According to HSE06, Cs$_2$MnF$_6$ (space group P$\bar{3}$m1) (+2% biaxial strain in the (0001) plane) has a theoretical electronic band gap of 5.4 eV.
According to PBEsol+D3, C8H8BrNSe2 (space group P21) (at 2 GPa) has a theoretical electronic band gap of 1.1 eV.
According to HSE06, ZnTl3AsSe4 (space group P1) (-0.5% biaxial strain in the (001) plane) has a theoretical electronic band gap of 0.8 eV.
At the HSEsol level, CaCoS2O8 (space group C2/m) (spins parallel) shows a theoretical electronic band gap of 4.7 eV.
At the LDA level, CrRh3 (space group Pm-3m) (+1% biaxial strain in the (001) plane) shows a theoretical electronic band gap of 0.0 eV.
At the r2SCAN level, CoNi2Se4 (space group C2/m) (+1% biaxial strain in the (010) plane) shows a theoretical electronic band gap of 0.0 eV.
According to GW (G₀W₀@r²SCAN), GaAl$_4$B$_3$N$_8$ (space group P3m1) has a theoretical electronic band gap of 2.3 eV.
At the PBEsol level, Cd$_2$Al$_2$SiGeO$_8$F$_2$ (space group C2) shows a theoretical electronic band gap of 2.7 eV.
According to HSE06, CaC$_2$ (space group I4/mmm) (at 6 GPa) has a theoretical electronic band gap of 2.1 eV.
At the r²SCAN0 level, LaAlSiO (space group P6$_3$mc) (at 5 GPa) shows a theoretical electronic band gap of 1.8 eV.
According to evGW0@r²SCAN, CdZn$_3$Se$_3$Te (space group R3m) has a theoretical electronic band gap of 1.9 eV.
According to HSEsol, Mg$_2$ZnAl (space group P4mm) has a theoretical electronic band gap of 0.0 eV.
According to PBEsol+SOC, Ir$_7$In (space group Fm$\bar{3}$m) has a theoretical electronic band gap of 0.0 eV.
At the PBEsol level, Ag2MgSiTe4 (space group I-4, No. 82) shows a theoretical electronic band gap of 0.8 eV.
According to HSE03, TaNi$_2$B$_4$ (space group Immm) (at 3 GPa) has a theoretical electronic band gap of 0.0 eV.
At the HISS level, Mg2C3 (space group C2/m) shows a theoretical electronic band gap of 2.7 eV.
At the PBE0-1/3 level, MgHg$_4$SeTe$_4$ (space group R3m) shows a theoretical electronic band gap of 1.0 eV.
According to evGW0@r²SCAN, PbHfO$_3$ (space group R$\bar{3}$) has a theoretical electronic band gap of 4.3 eV. As measured, PbHfO3 (perovskite, Pbam) has a band gap of 3.4 eV (optical measurement).
According to v2-sregTM, L12 Pt$_3$Al (+2% biaxial strain in the (111) plane) has a theoretical electronic band gap of 0.0 eV.
At the PBEsol level, InGeBi (space group Pnma) shows a theoretical electronic band gap of 0.0 eV.
At the GW (G₀W₀@r²SCAN) level, AuCl$_3$ (space group P2$_1$/c) shows a theoretical electronic band gap of 3.6 eV.
According to HSE06, La$_3$RhTe$_2$ (space group I4/mmm) (on the lattice of La3RhSe2) has a theoretical electronic band gap of 0.0 eV.
At the HSE03 level, Sc5Co4Ge (space group P4/mmm) shows a theoretical electronic band gap of 0.0 eV.
According to PBEsol+DMFT, BaCdMnO$_4$ (space group Fmm2) has a theoretical electronic band gap of 1.3 eV.
At the r2SCAN level, MgHg7S4Se4 (space group P3m1) (+2.4% biaxial strain in the (11-20) plane) shows a theoretical electronic band gap of 0.0 eV.
According to HSE06, SnGe (space group Pmma) has a theoretical electronic band gap of 0.0 eV.
At the HSE06 level, Cu2GaInO4 (space group P-3m1) shows a theoretical electronic band gap of 1.9 eV.
According to SOGGA11, Cu$_2$CdGeTe$_4$ (space group Ama2) has a theoretical electronic band gap of 0.0 eV.
At the LMBJ level, wurtzite GaP (space group P63mc) (+3.38% shear strain between [1-100] and [11-20]) shows a theoretical electronic band gap of 2.0 eV. Experimentally, GaP (wurtzite, P63mc) has a band gap of 2.13 eV (nanostructure, 4 K).
At the r2SCAN level, Sr2Sc2Se5 (space group Ima2) shows a theoretical electronic band gap of 1.7 eV.
At the r2SCAN level, ScSi2 (space group I41/amd) shows a theoretical electronic band gap of 0.0 eV.
At the HSE12s level, InSb (space group P63/mmc) (on the lattice of InAs) shows a theoretical electronic band gap of 0.0 eV. In the lab, unstrained InSb (ZnS type, F-43m) shows a band gap of 0.17 eV (298 K).